DFT results

| Compound | Symmetry | System | Theory | Remark | Result | experimental value |
|---|---|---|---|---|---|---|
| Hf2Zr3B10 | P6/mmm | (10-15) surface | r2SCAN | - | WF 4.14 eV | - |
| Fe<sub>2</sub>Se<sub>3</sub>S | Pc, #7 | - | G0W0@r2SCAN | - | onset energy of fast electron-initiated impact ionization (G0W0) 2.3 eV; onset of fast hole impact ionization (II) in one-shot GW 2.8 eV; G0W0 quasiparticle lifetime of electrons 15 eV above the conduction band minimum 0.52 fs; one-shot GW band gap adopted for the impact-ionization rate calculation 1.00 eV | - |
| HgZnSnTe<sub>4</sub> | P-42<sub>1</sub>m, #113 | - | r2SCAN+rVV10 | - | calculated density 6.38 g/cm3; energy relative to competing phases 22 meV per atom; atomization energy per atom 2.53 eV/atom | - |
| ZrN (zirconium nitride) | P6<sub>3</sub>/mmc, #194 | - | r2SCAN | - | electron–phonon coupling constant times mean square phonon energy in r2SCAN 288 meV²; r2SCAN logarithmically averaged phonon energy ħω_log 35.3 meV; clean-limit depairing current density 0.00 MA/cm² | - |
| Mn3Ta2O8 | C2/c | - | r2SCAN+U | - | average volume per atom 11.9 Å^3/atom | Mn3Ta2O8 (I41/a): volume 11.81 Å³/atom (100 K, diffraction) |
| HgGa<sub>2</sub>SiP<sub>4</sub> | Pmn2<sub>1</sub>, #31 | (120) surface plane | r2SCAN | - | γ<sub>surf</sub> 0.68 J/m² | - |
| Hf2Fe3Co | P63/mmc | - | r2SCAN | - | formation energy -0.26 eV/atom | - |
| Zn<sub>3</sub>NiO<sub>4</sub> | Cmc2<sub>1</sub>, #36 | - | r2SCAN+U | - | formation energy -1.50 eV/atom | - |
| Li2PtSb | F-43m | (111) surface | r2SCAN | - | γ<sub>surf</sub> 0.58 J/m² | - |
| LiCaPO<sub>4</sub> (lithium calcium phosphate) | P31c, #159 | - | r2SCAN | - | magnetic moment 0.00 Bohr magnetons per atom | - |
| Cu<sub>2</sub>O (cuprous oxide) | Pn-3m, #224 | - | DD-r2SCANH with spin-orbit coupling | - | theoretical bandgap 1.71 eV | band gap 2.0 eV (0 K) |
| pyrochlore gadolinium hafnate | - | - | r2SCAN | - | formation energy -3.82 eV/atom | - |
| NaFe<sub>4</sub>B<sub>2</sub>N<sub>2</sub>F<sub>10</sub> | P2<sub>1</sub>, #4 | - | r2SCAN+U | - | average volume per atom 11.9 Å^3/atom | - |
| Cs<sub>4</sub>OAt<sub>2</sub> | Pbam, #55 | - | r2SCAN+rVV10 | - | calculated density 4.86 g/cm3; energy relative to competing phases 89 meV per atom | - |
| MnTiO<sub>4</sub> | Cmmm, #65 | - | PBEsol+U, on the structure from r2SCAN+U | - | clamped-ion dielectric permittivity ε(∞) 9.44 | - |
| Mo<sub>5</sub>N<sub>4</sub> | R-3m, #166 | - | r2SCAN | - | magnetic moment 0.00 Bohr magnetons per atom | - |
| CuCrO<sub>2</sub> (cuprous chromite) | R-3m, #166 | - | HSE06 | - | theoretical minimum direct band gap 3.51 eV | smallest direct gap 3.24 eV (powder, 295 K, diffuse reflectance) |
| CaZrSiF2 | P3m1 | (01-11) surface | r2SCAN | may be polar | γ<sub>surf</sub> 0.66 J/m² | - |
| NaNbO2 | P63/mmc | (0001) surface | r2SCAN | - | γ<sub>surf</sub> 1.16 J/m² | - |
| Sc<sub>4</sub>S<sub>3</sub> | Cmmm, #65 | - | r2SCAN | - | clean-limit London penetration depth 79 nm; intrinsic coherence length ξ<sub>0</sub> (r²SCAN, SOC-corrected where applicable) 2585 nm; r2SCAN λ⟨ω²⟩ with spin-orbit correction where applied 220 meV²; α²F-weighted log-average phonon energy from r2SCAN, including any correction for SOC 20.9 meV | - |
| GeSi<sub>4</sub>S<sub>6</sub> | F-43m, #216 | - | r2SCAN | - | magnetic moment 0.00 Bohr magnetons per atom | - |
| Mg<sub>2</sub>HfAlB<sub>8</sub> | P6/mmm, #191 | - | r2SCAN | - | calculated density 5.02 g/cm3; energy relative to competing phases 20 meV per atom; atomization energy per atom 5.63 eV/atom; DOS(E<sub>F</sub>) 0.14 per eV per atom | - |
| Si<sub>3</sub>As<sub>4</sub> | C2/m, #12 | - | r2SCAN | - | average volume per atom 25.8 Å^3/atom | - |
| InGa3N4 | P-43m | - | r2SCAN | - | r2SCAN high-frequency relative permittivity 6.15 | - |
| AgAs<sub>2</sub> | Pca2<sub>1</sub>, #29 | - | HSE06 | - | magnetic moment 0.00 Bohr magnetons per atom | - |
| V4CP3 | P63/mmc | - | isotropic Eliashberg theory in PBEsol | - | isotropic Eliashberg T<sub>c</sub> 0.0 K | - |
| HfSi (hafnium monosilicide) | F-43m, #216 | - | HSE06+D3 | - | theoretical minimum direct band gap 0.46 eV; theoretical E<sub>g</sub>^SOC 0.36 eV; calculated density 6.36 g/cm3; energy relative to competing phases 1657 meV per atom | HfSi (Pnma): density 10.28 g/cm³ (X-ray) |
| CoSbTe | P2<sub>1</sub>3, #198 | - | r2SCAN | - | magnetic moment 0.00 Bohr magnetons per atom | - |
| SnTa<sub>2</sub>TeO<sub>10</sub> | P1, #1 | temperature: 300 | Boltzmann equation in the hybrid HSE06 | - | mean phonon thermal conductivity at room temperature from Boltzmann transport with the HSE06 hybrid functional 11.59 W m-1 K-1; phonon thermal conductivity κ<sub>ph</sub> at room temperature in the direction of poorest heat conduction, calculated with HSE06 8.60 W m-1 K-1; anisotropy factor κ<sub>lat</sub>(max)/κ<sub>lat</sub>(min) at room temperature from the BTE with the HSE06 hybrid functional 1.71; mean relative phonon linewidth at room temperature (BTE, HSE06) 1.10 %; proportion of lattice thermal conductivity due to interband phonon tunnelling at room temperature (Boltzmann transport, HSE06) 2.00 % | - |
| LaTaO<sub>4</sub> (lanthanum tantalate) | C2/c, #15 | - | HSEsol | - | ε<sub>s</sub> 19.1 | LaTaO4 (monoclinic P21/c): static permittivity 21.2 (ceramic, 300 K, infrared reflectivity fit) |
| NaLiCa<sub>4</sub>Sb<sub>2</sub>O<sub>2</sub> | P4/mmm, #123 | - | HSE06 | - | valence-band N<sub>v</sub>*K* at the HSE06 level 1.7; hole mass m<sub>h</sub> along the lowest-mass direction with the HSE06 hybrid functional 0.09 m₀; m<sub>h</sub>* in the heaviest direction (HSE06) 0.60 m₀; minimum same-k energy spacing between the topmost valence band and the next near the valence band maximum in HSE06 0.24 eV; assured HSE06 complexity factor for holes 1.7; assured valence-band density of states effective mass at the HSE06 level 0.29 m₀ | - |
| NbTe<sub>3</sub>Br | C2/c, #15 | temperature: 600, bands: hse06, carriers: electrons, doping: 19 | strained cells' stresses (r2SCAN+rVV10) | - | longitudinal modulus used as AMSET input 34 GPa | - |